Computed values

- RuTi2O6 [P312], +1.5% biaxial strain parallel to (0001): r2SCAN volume 10.5 Å³ per atom
- RbKCu2C4 [P-4m2], at 6 GPa: r2SCAN calculated band gap 1.16 eV
- Sr3PbCu2O6 [P-1], P-1 order with 39% unlike pairs: SevenNet-l3i5 (machine-learned potential) energy relative to the C2 order 3.986 meV/atom
- lithium orthovanadate [P2/c], uniaxial strain ε = -2% along [010]: r2SCAN calculated smallest direct gap 2.643 eV [experimental value: unstrained Li3VO4 (Pmn21): optical gap = 3.87 eV (single crystal, UV-visible transmission edge)]